Simulation summary

Ga2Sn2S5 [Pna2_1] by HSEsol -> V/N 23.1 A^3/atom; vs experiment: volume 23.33 Å³/atom (diffraction)
NaCl-type CsH by BLYP -> V/N 35.9 A^3/atom; vs experiment: volume 32.40 Å³/atom (diffraction)
antifluorite Na2Se [Fm-3m] by BLYP -> V/N 27.5 A^3/atom; vs experiment: volume 26.31 Å³/atom (diffraction)
monoclinic CuO [C2/c] by r²SCAN+rVV10 -> V/N 10.7 A^3/atom; vs experiment: volume 9.85 Å³/atom (diffraction)
delafossite LaCuO2 by revPBE+D3 -> V/N 18.0 A^3/atom; vs experiment: volume 18.10 Å³/atom (diffraction)
MnAl2O4 spinel by r²SCAN+U, at 300 K with vibrations -> V/N 10.0 A^3/atom
NbSe3 [P2_1/m] by PBE+D3 -> V/N 20.9 A^3/atom; vs experiment: volume 21.39 Å³/atom (diffraction)
3R-AgInO2 by MS2 -> V/N 14.7 A^3/atom; vs experiment: volume 14.63 Å³/atom (diffraction)